We ran SevenNet-0 (machine-learned potential) on Hf2Ta5C7 [I4/mmm] (+1% uniaxial strain along [110]) and found that its strain energy is 1.856 meV/atom and its applied uniaxial stress (σ > 0 for tension) is 5.114 GPa.

When 1T-NbTe2 [P-3m1] (+3.38% shear strain between [1-100] and [0001]) is calculated with PBE+D3(BJ), the mean nearest-neighbour distance is 2.784 Å, the distance from tellurium to the closest atom in its first coordination shell is 2.784 Å and the longest Te bond length in the first coordination shell is 2.797 Å.

We ran PBEsol on Ge1 Ni4 Si1 [Pmc21] (-2.4% biaxial strain in the (100) plane, other dimensions held) and found that its electronic DOS in a window of about ±0.4 eV centered on the Fermi energy is 0.417 states/eV per atom, its strain energy is 18.85 meV/atom and its mean in-plane stress σ∥ (positive = tensile) is -12.12 GPa.

When ScInO3 (scandium indium oxide) [R3c] (-3% biaxial strain in the (0001) plane) is calculated with PBE, the strain energy is 22.85 meV/atom and the mean in-plane stress σ∥ (positive = tensile) is -9.884 GPa.

When CuZnS2 (copper zinc sulfide) [P-4m2] (-1% biaxial strain in the (110) plane) is calculated with SevenNet-l3i5 (machine-learned potential), the cell volume per atom is 19 Å^3/atom.

We ran rev-vdW-DF2 on W4S3Se4Te [Cm] and found that its cell volume per atom is 20 Å^3/atom.

We ran r2SCAN on B27 FeB (spins alternating (010) planes) (remark: doubtful: it includes the strain energy of another functional's geometry) and found that its ΔE relative to the FM-initialized calculation is 81.97 meV per Fe atom.

In the lab, YAlO3 (Pnma) shows a bulk modulus of 204 GPa (room-temperature measured value quoted from Poirier). When cubic perovskite YAlO3 is calculated with PBEsol, the bulk modulus K is 215 GPa.

When LiTaO3 (lithium tantalum oxide) [R-3] (R3 order with 57% unlike pairs) is calculated with MACE-MPA-0 (machine-learned potential), the ΔE vs. R3c order is 141.1 meV/atom.

We ran SevenNet-l3i5 (machine-learned potential) on Zr2Al [I4/mcm] (+1% biaxial strain in the (001) plane) and found that its cell volume per atom is 21 Å^3/atom.

We ran mBJ on Na1 P1 S3 [C2/m] and found that its CBM effective mass is 2.09 m0.

When Li3Pb (Fm-3m) is measured, the volume is 18.69 Å³/atom (diffraction). When intermetallic Li3Pb [Fm-3m] is calculated with revPBE+D3(BJ), the cell volume per atom is 17 Å^3/atom.

When Sc3Ga2AlN6 (scandium gallium aluminum nitride) [Cm] is calculated with r2SCAN+D3(BJ), the theoretical Eg^dir is 2.630 eV.

We ran PBE+D3(BJ) on S1 Se1 Te2 Ti2 [P3m1] and found that its E_form is -1.0 eV atom⁻¹.

We ran HSE06@PBE on Mg2ZnCl6 (magnesium zinc chloride) [C2/m] (-2% biaxial strain in the (001) plane) and found that its theoretical energy band gap is 6.3 eV.

We ran PBE on W3Cr3B (tungsten chromium boride) [Fd-3m] and found that its lattice parameter a is 11.32 Å.

When Cd2CuGeO4 [Cm] is calculated with SevenNet-0 (machine-learned potential), the cell volume per atom is 14 Å^3/atom.

We ran SevenNet-0 (machine-learned potential) on HfO2 (hafnium oxide) [Pca21] (+2% biaxial strain in the (001) plane) and found that its strain energy is 11.24 meV/atom and its mean in-plane stress σ∥ (positive = tensile) is 7.407 GPa.

When GaAlNP [Pmm2] is calculated with PBE, the lowest zone-centre optic mode frequency (negative when imaginary) is 148.1 1/cm.

We ran rev-vdW-DF2 on As6 B5 In1 [Amm2] (at 1.5 GPa) and found that its theoretical energy band gap is 0.0 eV.

We ran SCAN on RuCo [R-3m] (remark: not the ground state) and found that its electronic DOS in a window of about ±0.2 eV centered on the Fermi energy is 1.024 states/eV per atom, its mean magnitude of the group velocity on the Fermi surface is 4.473 10⁵ m/s, its electron spin polarization in an energy window around EF is 5.98 % and its largest local magnetic moment (spin contribution) is 1.874 μ_B.

When Ni2 O6 Pt1 Te1 [R3] (-2.4% uniaxial strain along [11-20]) is calculated with PBE, the magnetization M is 0.4 μB per atom.

When intermetallic W6Ag [Fmmm] (+0.8% biaxial strain in the (100) plane) is calculated with PET-OMAD-S (machine-learned potential), the cell volume per atom is 16 Å^3/atom.

When Mo1 S3 Se1 W1 [P3m1] is calculated with PBE+D3(BJ), the cell volume per atom is 18 Å^3/atom.